Calculated properties

Formula  Space group  Case  Method  Remark  Result  measured
RhCu  Cmmm, #65  -  GGA-PBEsol  -  theoretical band gap 0.00 eV  -
MgZn3S4  P3m1  +0.75% biaxial strain in the (0001) plane  PET-OMat-S (machine-learned potential)  -  lowest optical phonon at the zone centre (negative if imaginary) 54.14 cm⁻¹  -
ScBiMn₂O₆  R3, #146  -  PET-OMat-S (machine-learned potential)  without LO-TO splitting  top optical phonon 526 cm-1  -
LiLaAu₄Ge₄  P4mm, #99  -  MACE-MPA-0 (machine-learned potential)  without LO-TO splitting  top optical phonon 205 cm-1  -
SnGeSe4  I-4  +1.5% biaxial strain in the (001) plane  GGA-PBE  -  lattice constant a 6.284 Å; lattice constant c 9.870 Å; density 4.322 g/cm³; mean distance to the nearest neighbour 2.427 Å; shortest distance from Sn to its first shell of neighbours 2.588 Å; longest distance from Sn to its first shell of neighbours 2.588 Å  -
15R-zinc sulfide  -  -  Stillinger-Weber (force field)  -  energy relative to the P63mc (form 1) structure -0.02 meV/atom  -
ordered Ge₀.₈₇₅Sn₀.₁₂₅  Cm, #8  -  GGA-PBEsol  -  volume 24.2 Å³/atom  -
NiFe  I4₁/amd, #141  -  GGA-PBEsol  -  volume 10.8 Å³/atom  NiFe (P4/mmm): volume = 11.49 Å³/atom (diffraction)
tantalum(V) nitride  Imm2, #44  under biaxial strain of +3% in the (001) plane  GGA-PBEsol  -  mean electron mass 0.41 m_e  -
Ag2MnF4  Fmmm  -  GGA-PBEsol  doubtful  density of states within about 0.4 eV of the Fermi level 0.172 states/eV per atom  -
SnHgSeTe  Pmm2, #25  -  revPBE  -  density of states within about 0.2 eV of the Fermi level 0.218 states/eV per atom; mean Fermi velocity 6.940 10⁵ m/s  -
Zr₅CrN₆  Pmmm, #47  -  r²SCAN  -  density of states within about 0.4 eV of the Fermi level 0.300 states/eV per atom; spin polarisation near the Fermi level 8.56 %; largest spin moment on one atom 2.954 μB  -